AuRbS3 in C2/c, monoclinic by r2SCAN+rVV10 -> bulk modulus 18 GPa
nickel(II) orthosilicate spinel by DFT-PBE -> largest atomic moment 1.56 μB, magnetisation 0.00 T, lead of parallel spins over the best other order -12 meV per magnetic atom [expt.: Ni2SiO4 (Pnma): ordered moment = 2.08 μB (for Ni, 2 K, neutron powder diffraction)]
Fe4SiP3 in Pm, monoclinic, treated as non-magnetic by DFT (r2SCAN) -> bulk modulus 224 GPa
Cu2PdO2 in Cmmm by hybrid DFT (HSE06) -> net magnetic moment 0.00 μB per atom
Tl4RhCs3 in Cccm, orthorhombic by DFT (r2SCAN) -> density 6.99 g/cm³, energy above competing phases 59 meV/atom, cohesive energy 2.11 eV/atom, states at Fermi level 0.62 per eV per atom
Sn2Au3Rb3 in R-3m, rhombohedral by DFT (r2SCAN) -> net magnetic moment 0.00 μB per atom
CsV3Sn4Sb in P6/mmm by DFT (r2SCAN) -> formation energy -0.18 eV per atom
ZrH2B2O4 in P-4m2, tetragonal by hybrid DFT (HSE06) -> computed band gap 5.43 eV
KAlSi in P63/mmc by LAK -> density 1.85 g/cm³
Ca4Sb2Te in I-42d, tetragonal by r2SCAN+rVV10 -> volume 30.0 Å³ per atom
Nb2NH in P3m1, trigonal by DFT (r2SCAN) -> volume 10.8 Å³ per atom
potassium metaarsenate in C222_1, orthorhombic by hybrid DFT (HSE06) -> formation energy -1.55 eV per atom